crystal  space group  case  experiment  method  remark  ΔE_f [eV/atom]
In2S3  -  sheet  -  PET-OMAD-S+D3(BJ) (machine-learned potential)  -  -0.6
NaLiZn3Te4  P-43m  1 + 1 superlattice  -  PET-OMAD-S (machine-learned potential)  -  -0.5
NaLiBi2Te4  I-4m2  1 + 1 superlattice  -  PBEsol  -  -0.5
ordered Hf0.5Zr0.5N  P-6m2, #187  -  -  r2SCAN  doubtful: it includes the strain energy of another functional's geometry  -2.0
WSe2  -  atomically thin sheet  -  rev-vdW-DF2  -  -0.5
MgCdHg4Se6  C2  2 + 2 superlattice  -  MACE-MPA-0 (machine-learned potential)  doubtful: it relaxed to a cell whose proportions differ from the given one's by over 8%  -0.4
Co2AgCuSn4  P2/m, #10  -  -  PET-OMat-S (machine-learned potential)  -  0.0
MoRu2Co  P-6m2, #187  -  -  PBE  -  0.1
Mg2AuAgCd2  P-6m2  -  -  PBE  -  -0.2
Li2CuHgSb2  P3m1, #156  1 + 1 superlattice  -  rSCAN  -  -0.3
Hg4TeSSe2  P3m1, #156  2 + 2 superlattice  -  PBE  doubtful: it includes the strain energy of another functional's geometry  -0.1
BaNiPdAs2  P2_1/m, #11  1 + 1 superlattice  -  r2SCAN  doubtful: it includes the strain energy of another functional's geometry  -0.8
YAl2SiGe  P3m1, #156  3 + 3 superlattice  -  PET-OMat-S (machine-learned potential)  -  -0.4
HfTiZr2N4  Pmm2, #25  1 + 1 superlattice  -  PBE  -  -1.7
marcasite-type RuSb2  -  -  formation enthalpy -50.39 kJ/mol (powder, high-temperature direct synthesis calorimetry)  PBE  -  -0.2
GeBiSbSe4  -  atomically thin sheet  -  rev-vdW-DF2  -  -0.2
In3PSb2  P3m1  -  -  rVV10  doubtful: it includes the strain energy of another functional's geometry  -0.1
SnZnTe2  -  atomically thin sheet  -  PET-OMat-S+D3(BJ) (machine-learned potential)  -  -0.1
Cu2ScAlO4  P-6m2, #187  2 + 2 superlattice  -  MACE-MPA-0 (machine-learned potential)  -  -2.3
Al3PAsSb  P3m1  -  -  PBE  doubtful: it includes the strain energy of another functional's geometry  -0.4
Ba2TaSnO6  P4/mmm, #123  2 + 2 superlattice  -  PBEsol  -  -2.7
Pt3As  I4/mmm, #139  -  -  vdW-DF-C09  doubtful: it includes the strain energy of another functional's geometry  0.0
Zr2Ti2NbWN6  P3m1  2 + 2 superlattice  -  r2SCAN  -  -1.4
Hf6AlSn  Pm-3, #200  -  -  PET-OMat-S (machine-learned potential)  -  -0.2
SrPbPI  -  atomically thin sheet  -  PET-MAD-S 1.6 (machine-learned potential)  doubtful: it includes the strain energy of another functional's geometry  -1.1
WVS2Te2  P3m1, #156  -  -  r2SCAN  doubtful: it includes the strain energy of another functional's geometry  -0.5
Ca4AsPO  I4mm, #107  1 + 1 superlattice  -  MACE-MPA-0 (machine-learned potential)  -  -1.7
CoNiCu  P3m1, #156  -  -  PET-OMat-S (machine-learned potential)  -  0.1
ordered Sn0.5Ge0.25Si0.25  P-4m2, #115  -  -  SevenNet-0 (machine-learned potential)  -  0.1
Cu2InGaO4  P-3m1, #164  1 + 1 superlattice  -  RPBE+D3  doubtful: it includes the strain energy of another functional's geometry  -1.1
Sn2Ge2Se2TeS  Pm, #6  2 + 2 superlattice  -  rVV10  -  -0.3
HfS2  -  atomically thin sheet  -  PBE+D3(BJ)  -  -1.6